According to DFT-HSE06, CaF2 (Fm-3m) (+1% uniaxial strain along [111], other dimensions held) has a calculated lowest direct band-gap energy E_dir of 9.543 eV, a directionally averaged hole effective mass (harmonic mean) of 1.968 m0, an elastic strain energy of 0.535 meV/atom and a uniaxial stress (tension positive) of 1.217 GPa. Experimentally, unstrained CaF2 (Fm-3m) has a smallest direct gap of 12.1 eV (far-UV reflectance).

At the PET-OMat-S (machine-learned potential) level, Ru2MoAl7Co (Cm) shows an enthalpy of formation of -0.38 eV per atom.

According to DFT-PBEsol, NaGaCr2O8 (C2/m) has a volume per atom of 13.3 Å3/atom.

At the DFT-r2SCAN level, Ni3GeSe4 (Amm2) shows a volume per atom of 19.7 Å3/atom.

At the MS-B86bl level, ZrSiS4 (I41/amd) shows a volume per atom of 21.6 Å3/atom.

According to rVV10, VReTe4 (Cm) (at 4 GPa) has a volume per atom of 24.0 Å3/atom.

At the DFT (LDA) level, HfFe2Ge (Fm-3m) shows an enthalpy of formation of -0.51 eV per atom.

At the DFT (LDA) level, α-carbon monoxide shows a calculated band gap of 4.76 eV.

According to DFT-PBEsol, Ag2CdGeS3Te (Cm) has a volume per atom of 24.1 Å3/atom.

According to DFT-PBEsol, MnFe4PdPt2 (Pmmm) (on the lattice of MnFe4PdNi2) (remark: doubtful) has a calculated band gap of 0.00 eV.

According to HSE06+D3, C2H8BrN (C2/m) (fixed C2H8IN cell) (remark: doubtful) has a directionally averaged hole effective mass (harmonic mean) of 2.700 m0.

At the rVV10 level, AgSb2Cl12 (P-1) shows a lowest Γ-point phonon frequency excluding acoustic modes (imaginary reported as negative) of 40.62 cm^-1.